Task: estimate the r2SCAN result for Al2CS [No. 115] (at 4.5 GPa).
Answer: lattice parameter a 3.402 Å, c-axis lattice parameter 5.065 Å, D_calc 2.777 g/cm3, average nearest-neighbor distance ⟨d_NN⟩ 2.043 Å, shortest C–X distance (X in the first shell) 1.952 Å and first-shell C bond distance (max.) 1.952 Å

Task: estimate the r2SCAN result for AlBN2 [No. 160] (at 1.5 GPa).
Answer: lattice parameter a 2.847 Å, c-axis lattice parameter 13.95 Å, D_calc 3.349 g/cm3, average nearest-neighbor distance ⟨d_NN⟩ 1.640 Å, shortest Al–X distance (X in the first shell) 1.798 Å and first-shell Al bond distance (max.) 1.869 Å

Task: estimate the HSE06 result for AgAlS2 [No. 166].
Answer: lattice parameter a 3.538 Å, c-axis lattice parameter 21.83 Å, D_calc 4.189 g/cm3, average nearest-neighbor distance ⟨d_NN⟩ 2.374 Å, shortest S–X distance (X in the first shell) 2.363 Å and first-shell S bond distance (max.) 2.408 Å
Experimentally, AgAlS2 (chalcopyrite, I-42d) has a density of 3.94 g/cm³.

Q: What does r2SCAN give for AlBAsSb [Pmm2] (+1.5% uniaxial strain along [001])?
A: The lattice parameter a is 3.792 Å, the cell length b is 3.840 Å, the c-axis lattice parameter is 5.750 Å, the D_calc is 4.651 g/cm3, the average nearest-neighbor distance ⟨d_NN⟩ is 2.302 Å and the shortest B–X distance (X in the first shell) is 2.225 Å.

Q: What does r2SCAN give for CdZn3O4 [No. 160]?
A: The lattice parameter a is 3.282 Å, the c-axis lattice parameter is 32.91 Å, the D_calc is 6.047 g/cm3 and the average nearest-neighbor distance ⟨d_NN⟩ is 1.983 Å.

Q: What does HSE06 give for TlCu2InCl6 [R-3]?
A: The lattice parameter a is 6.756 Å, the c-axis lattice parameter is 21.71 Å, the D_calc is 3.825 g/cm3, the average nearest-neighbor distance ⟨d_NN⟩ is 2.389 Å, the shortest Tl–X distance (X in the first shell) is 3.259 Å and the first-shell Tl bond distance (max.) is 3.259 Å.

Task: estimate the PBEsol result for GaO [No. 71] (+4.5% biaxial strain in the (001) plane).
Answer: lattice parameter a 3.425 Å, cell length b 4.153 Å, c-axis lattice parameter 8.030 Å, D_calc 4.984 g/cm3, average nearest-neighbor distance ⟨d_NN⟩ 1.966 Å and shortest O–X distance (X in the first shell) 1.966 Å

Task: estimate the PBEsol result for BaNi2P2 [No. 139] (+1.2% biaxial strain in the (001) plane).
Answer: lattice parameter a 3.905 Å, c-axis lattice parameter 11.69 Å, D_calc 5.901 g/cm3, average nearest-neighbor distance ⟨d_NN⟩ 2.447 Å, shortest Ni–X distance (X in the first shell) 2.228 Å and first-shell Ni bond distance (max.) 2.228 Å
Measurements on unstrained BaNi2P2 (I4/mmm) find a = 3.947, c = 11.82 Å.

Q: What does PBEsol give for YFe2Al2C [No. 123]?
A: The lattice parameter a is 3.816 Å, the c-axis lattice parameter is 5.503 Å, the D_calc is 5.523 g/cm3, the average nearest-neighbor distance ⟨d_NN⟩ is 2.213 Å and the mean Fe–neighbor distance (2 nearest neighbors) is 1.908 Å.

Q: What does r2SCAN give for Cu2ZnGeTe4 [No. 82] (-1.5% biaxial strain in the (001) plane)?
A: The lattice parameter a is 5.932 Å, the c-axis lattice parameter is 12.19 Å, the D_calc is 6.005 g/cm3, the average nearest-neighbor distance ⟨d_NN⟩ is 2.569 Å, the shortest Te–X distance (X in the first shell) is 2.545 Å and the first-shell Te bond distance (max.) is 2.636 Å.
As measured, unstrained Cu2ZnGeTe4 (stannite, I-42m) has a density of 6.067 g/cm³ (300 K, X-ray).

Task: estimate the r2SCAN+D3(BJ) result for ZrSnPtS6 [No. 156].
Answer: lattice parameter a 3.620 Å, c-axis lattice parameter 16.95 Å, D_calc 5.158 g/cm3, average nearest-neighbor distance ⟨d_NN⟩ 2.505 Å, shortest Pt–X distance (X in the first shell) 2.403 Å and first-shell Pt bond distance (max.) 2.404 Å

Task: estimate the r2SCAN result for Fr2ZnF5 [P4/mmm] (+1% uniaxial strain along [110]).
Answer: lattice parameter a 6.611 Å, c-axis lattice parameter 4.171 Å, D_calc 5.524 g/cm3, average nearest-neighbor distance ⟨d_NN⟩ 2.234 Å, shortest Fr–X distance (X in the first shell) 3.155 Å and first-shell Fr bond distance (max.) 3.305 Å

Q: What does HSE06 give for CdHg2MgTe4 [No. 82]?
A: The lattice parameter a is 6.533 Å, the c-axis lattice parameter is 13.10 Å, the D_calc is 6.229 g/cm3 and the average nearest-neighbor distance ⟨d_NN⟩ is 2.816 Å.

Q: What does r2SCAN+D3(BJ) give for 1T-PtS2 [No. 164] (at 4.5 GPa)?
A: The lattice parameter a is 3.548 Å, the c-axis lattice parameter is 4.579 Å, the D_calc is 8.622 g/cm3, the average nearest-neighbor distance ⟨d_NN⟩ is 2.376 Å, the shortest S–X distance (X in the first shell) is 2.376 Å and the first-shell S bond distance (max.) is 2.376 Å.
Experiment gives PtS2 (CdI2 type, P-3m1) at ambient pressure a = 3.544, c = 5.029 Å. Experiment gives PtS2 (P-3m1) at ambient pressure a density of 7.66 g/cm³ (298 K).

Task: estimate the r2SCAN result for Pt3CuAl2 [P3m1] (+3.6% biaxial strain in the (0001) plane).
Answer: lattice parameter a 2.935 Å, c-axis lattice parameter 12.30 Å, D_calc 12.72 g/cm3, average nearest-neighbor distance ⟨d_NN⟩ 2.541 Å, shortest Cu–X distance (X in the first shell) 2.597 Å and first-shell Cu bond distance (max.) 2.935 Å

Task: estimate the r2SCAN result for HgZnSSe [No. 160] (-1% biaxial strain in the (0001) plane).
Answer: lattice parameter a 4.029 Å, c-axis lattice parameter 40.97 Å, D_calc 6.522 g/cm3, average nearest-neighbor distance ⟨d_NN⟩ 2.462 Å, shortest Hg–X distance (X in the first shell) 2.502 Å and first-shell Hg bond distance (max.) 2.625 Å